DFT results

As measured, unstrained GeTe (rhombohedral, R3m) has a highest zone-centre phonon of 122 cm⁻¹ (A1 mode, Raman).
Task: estimate the GGA-PBE result for rhombohedral GeTe (ε_biax = -0.8% in the (10-10) plane) (remark: without LO-TO splitting).
Answer: highest zone-center phonon frequency 161 cm⁻¹

Task: estimate the MACE-MPA-0 (machine-learned potential) result for monoclinic H2CdSiO4 [Pm, No. 6] (remark: without LO-TO splitting).
Answer: highest zone-center phonon frequency 2896 cm⁻¹

Task: estimate the PET-OMat-S (machine-learned potential) result for monoclinic Sn7SSe3Te3 [Cm, No. 8] (remark: without LO-TO splitting).
Answer: highest zone-center phonon frequency 177 cm⁻¹

Q: What does r2SCAN meta-GGA give for phoenicochroite (CrPb2O5) (remark: without LO-TO splitting)?
A: The highest zone-center phonon frequency is 907 cm⁻¹.

Task: estimate the GGA-PBEsol result for Cs2PtH6 [Fm-3m] (remark: without LO-TO splitting).
Answer: highest zone-center phonon frequency 2102 cm⁻¹

Q: What does PET-MAD-S 1.6 (machine-learned potential) give for rhombohedral TiCu [R-3m, No. 166] (remark: without LO-TO splitting)?
A: The highest zone-center phonon frequency is 264 cm⁻¹.

Q: What does MACE-MPA-0 (machine-learned potential) give for MgSnN2 [R-3m] (remark: without LO-TO splitting)?
A: The highest zone-center phonon frequency is 696 cm⁻¹.

Task: estimate the MACE-MPA-0 (machine-learned potential) result for Zn2HfSnO6 [P21/c] (remark: without LO-TO splitting).
Answer: highest zone-center phonon frequency 704 cm⁻¹

Task: estimate the MACE-MPA-0 (machine-learned potential) result for trigonal Sr3GeSe [P3m1, No. 156] (remark: without LO-TO splitting).
Answer: highest zone-center phonon frequency 180 cm⁻¹

Q: What does MACE-MPA-0+D3(BJ) (machine-learned potential) give for tetragonal MgYGaO4 [I4mm, No. 107] (remark: without LO-TO splitting)?
A: The highest zone-center phonon frequency is 758 cm⁻¹.

Task: estimate the GFN1-xTB (tight binding) result for orthorhombic TaW2ZrS8 [Pmm2, No. 25] (remark: without LO-TO splitting).
Answer: highest zone-center phonon frequency 401 cm⁻¹

Task: estimate the r2SCAN meta-GGA result for tetragonal In3GaSe4 [I-42m, No. 121] (remark: without LO-TO splitting).
Answer: highest zone-center phonon frequency 254 cm⁻¹

Q: What does PET-OMAD-S+D3(BJ) (machine-learned potential) give for In3GaSe3S [P3m1] (+0.8% biaxial strain in the (0001) plane) (remark: without LO-TO splitting)?
A: The highest zone-center phonon frequency is 280 cm⁻¹.

Experimentally, InSb (F-43m) has a highest zone-centre phonon of 179.5 cm⁻¹ (300 K, THz-TDS and far-FTIR reflectivity).
Task: estimate the MACE-MPA-0 (machine-learned potential) result for wurtzite InSb [P63mc, No. 186] (remark: without LO-TO splitting).
Answer: highest zone-center phonon frequency 173 cm⁻¹

Task: estimate the PET-OMat-S (machine-learned potential) result for hexagonal BaTiGa4 [P6/mmm, No. 191] (remark: without LO-TO splitting).
Answer: highest zone-center phonon frequency 229 cm⁻¹

Q: What does DFT-LDA give for rhombohedral MgCdSe2 [R3m, No. 160] (in the MgZnSe2 lattice) (remark: without LO-TO splitting)?
A: The highest zone-center phonon frequency is 339 cm⁻¹.

As measured, Si3N4 (P63/m) at ambient pressure has a highest zone-centre phonon of 1047 cm⁻¹ (Raman).
Q: What does GFN1-xTB (tight binding) give for β-Si3N4 (at a pressure of 15 GPa) (remark: without LO-TO splitting)?
A: The highest zone-center phonon frequency is 941 cm⁻¹.

Q: What does PET-OMat-S (machine-learned potential) give for tetragonal Na2NdBiSb [P4/nmm, No. 129] (remark: without LO-TO splitting)?
A: The highest zone-center phonon frequency is 287 cm⁻¹.

Task: estimate the SevenNet-0 (machine-learned potential) result for tetragonal Co2NiPt [I4/mmm, No. 139] (remark: without LO-TO splitting).
Answer: highest zone-center phonon frequency 208 cm⁻¹

Q: What does GGA-PBEsol give for AlYO3 [P3m1] (-1% biaxial strain in the (0001) plane) (remark: without LO-TO splitting)?
A: The highest zone-center phonon frequency is 736 cm⁻¹.

Task: estimate the PET-OMat-S (machine-learned potential) result for monoclinic Ge2SnN4 [Pm, No. 6] (remark: without LO-TO splitting).
Answer: highest zone-center phonon frequency 842 cm⁻¹

Task: estimate the GGA-PBE result for a sheet of NiBr2 (remark: without LO-TO splitting).
Answer: highest zone-center phonon frequency 206 cm⁻¹

Measurements on Si0.5Ge0.5 (diamond-type random alloy, Fd-3m) find a highest zone-centre phonon of 490 cm⁻¹ (film, 300 K, Raman scattering).
Task: estimate the GGA-PBEsol result for zincblende SiGe (remark: without LO-TO splitting).
Answer: highest zone-center phonon frequency 407 cm⁻¹

As measured, ZnO (P63mc) has a highest zone-centre phonon of 552 cm⁻¹ (the silent B1 mode, at 10 K, by inelastic neutron scattering, on a single crystal).
Q: What does SevenNet-0 (machine-learned potential) give for rocksalt ZnO [Fm-3m, No. 225] (remark: without LO-TO splitting)?
A: The highest zone-center phonon frequency is 217 cm⁻¹.

Task: estimate the GGA-PBEsol result for chalcopyrite BeSiN2 [I-42d] (+1.6% uniaxial strain along [001], other dimensions held) (remark: without LO-TO splitting).
Answer: highest zone-center phonon frequency 870 cm⁻¹

Task: estimate the r2SCAN meta-GGA result for RuSi [P213] (on the lattice of FeSi) (remark: without LO-TO splitting).
Answer: highest zone-center phonon frequency 574 cm⁻¹

Experiment gives unstrained AlSb (F-43m) a highest zone-centre phonon of 319 cm⁻¹ (infrared reststrahlen reflectivity).
Q: What does GGA-PBE give for wurtzite AlSb [P63mc, No. 186] (ε_biax = -0.5% in the (11-20) plane) (remark: without LO-TO splitting)?
A: The highest zone-center phonon frequency is 314 cm⁻¹.

Task: estimate the GFN1-xTB (tight binding) result for trigonal ZrPt2Se6 [P-3m1, No. 164] (remark: doubtful: it relaxed to a cell whose proportions differ from the given one's by over 8%; without LO-TO splitting).
Answer: highest zone-center phonon frequency 216 cm⁻¹

Task: estimate the GGA-PBE result for orthorhombic Mg2Zn2SeTe3 [Pmm2, No. 25] (remark: without LO-TO splitting).
Answer: highest zone-center phonon frequency 277 cm⁻¹

Q: What does rigid-ion Morse (force field) give for LiNbO3-type MnSnO3 (remark: without LO-TO splitting)?
A: The highest zone-center phonon frequency is 799 cm⁻¹.

Q: What does SevenNet-l3i5+D3(BJ) (machine-learned potential) give for GaAlAsSb [R3m] (remark: without LO-TO splitting)?
A: The highest zone-center phonon frequency is 312 cm⁻¹.

Experiment gives unstrained Ge (diamond, Fd-3m) a highest zone-centre phonon of 300.6 cm⁻¹ (Raman).
Q: What does GGA-PBEsol give for 4H-Ge (ε_biax = -3% in the (0001) plane) (remark: without LO-TO splitting)?
A: The highest zone-center phonon frequency is 302 cm⁻¹.